compound & symmetry & case & experimental value & theory & cell volume per atom [A^3/atom] \\
\hline
trigonal ordered Ga₀.₅Al₀.₅N & P3m1 & - & - & DFT (r2SCAN) & 10.9 \\
NbWTi2O8 & Immm & - & - & DFT-PBEsol & 10.9 \\
orthorhombic AuYH₄ & Cmmm & at 4.5 GPa & - & PBE+D3(BJ) & 9.9 \\
rhombohedral ordered Ga₁.₅Al₀.₅O₃ & R3 & +1% biaxial strain in the (0001) plane & - & DFT-PBE & 9.9 \\
CaTiO2Te & P3m1 & - & - & MACE-MPA-0 (machine-learned potential) & 16.6 \\
cubic Tl₂SnCl₆ (thallium hexachlorostannate) & Fm-3m & - & volume = 27.53 Å³/atom (diffraction) & DFT (r2SCAN) & 28.0 \\
orthorhombic CrFeBP & Pmn2₁ & - & - & PET-OMat-S (machine-learned potential) & 9.8 \\
cubic CsI (cesium iodide) & Fm-3m & +3% biaxial strain in the (001) plane & unstrained CsI (Pm-3m): volume = 47.62 Å³/atom (diffraction) & MACE-MPA-0 (machine-learned potential) & 60.8 \\